Computed values

At the PBE+U level, Sn2PbSrO6 (P4/mmm) shows a computed electronic band gap of 0.75 eV.
According to DFT-r2SCAN, MoW2Nb (Pmmm) (sheared by +3.38% between the [100] and [001] axes) has a computed electronic band gap of 0.00 eV.
According to DFT-PBE, C2SiN4 (Cc) (sheared by +0.75% between the [010] and [001] axes) (remark: doubtful: the k-points may have missed a band edge, or a crossing of bands) has a computed electronic band gap of 1.56 eV.
At the DFT-HSE06 level, a two-dimensional crystal of ordered SnNCl0.5Br0.5 shows a computed electronic band gap of 1.84 eV.
In the lab, unstrained ZrTiO4 (alloy, Pbcn) shows a band gap of 3.65 eV (diffuse reflectance at room temperature). At the DFT-r2SCAN level, ZrTiO4 (Cmmm) (+1.5% uniaxial strain along [001]) shows a computed electronic band gap of 2.37 eV.
At the DFT-r2SCAN level, Sc2In3AlN6 (Cm) shows a computed electronic band gap of 1.62 eV.
At the DFT-PBEsol level, ordered InP0.5As0.5 (R3m) ((0001) biaxial strain, ε = +1.5%) (remark: doubtful: the gap is so narrow that the bands may be crossed or inverted) shows a computed electronic band gap of 0.02 eV.
Experimentally, Ag5PS4Cl2 (Amm2) has a band gap of 2.71 eV (powder, UV-vis-NIR diffuse reflectance). At the DFT-r2SCAN level, Ag5PS4Cl2 (Amm2) shows a computed electronic band gap of 1.83 eV.
At the PBE+D3 level, ordered Sn0.25Ge0.25Si0.5O2 (Immm) (uniaxial strain ∥ [100]: +2%) shows a computed electronic band gap of 2.45 eV.
According to RPBE, Ag2O3 (Pn-3m) has a computed electronic band gap of 0.00 eV.
At the r2SCAN+D3(BJ)-ATM level, Mg5SnO6 (Cm) shows a computed electronic band gap of 2.22 eV.
At the DFT-r2SCAN level, HgPb2 (I4/mcm) (on the lattice of RhPb2) shows a computed electronic band gap of 0.00 eV.
According to DFT-HSE06, Li7SbO6 (R3) has a computed electronic band gap of 5.51 eV.
According to LDA (VWN), ordered Si0.5Ge0.25Sn0.25 (R3m) (uniaxial strain ∥ [1-100]: +1.6%) has a computed electronic band gap of 0.00 eV.
At the DFT-HSE06 level, Ti2ZrPb3O9 (Cmm2) (5 GPa) shows a computed electronic band gap of 3.40 eV.
At the GW (G₀W₀@PBE) level, In3P2As (P3m1) shows a computed electronic band gap of 0.84 eV.